1. WMnGa2O8 in Cmmm, No. 65, tin atom occupying a gallium lattice site, 1 in 8: hybrid DFT (HSE06) calculated largest energy gap near the Fermi level 1.397 eV, calculated E_LUMO − E_HOMO 0.000 eV, M_tot per cell 13 μ_B, maximum local spin moment 2.929 μ_B
2. WBa2O5 in Pnma, No. 62: HISS calculated largest energy gap near the Fermi level 5.134 eV, calculated E_LUMO − E_HOMO 5.134 eV [measured: band gap 3.9 eV (powder, UV-vis diffuse reflectance)]
3. Al6As5Sb in P-4m2, No. 115, phosphorus atom occupying an arsenic lattice site (site 3 of 3), 1 in 20: hybrid DFT (HSE06) calculated largest energy gap near the Fermi level 1.695 eV, calculated E_LUMO − E_HOMO 1.695 eV
4. fluorite calcium fluoride, tungsten atom occupying a calcium lattice site, 1 in 8: GW (G₀W₀@r2SCAN) calculated largest energy gap near the Fermi level 4.684 eV, calculated E_LUMO − E_HOMO 3.258 eV [measured: undoped CaF2 (Fm-3m): band gap 12.0 eV]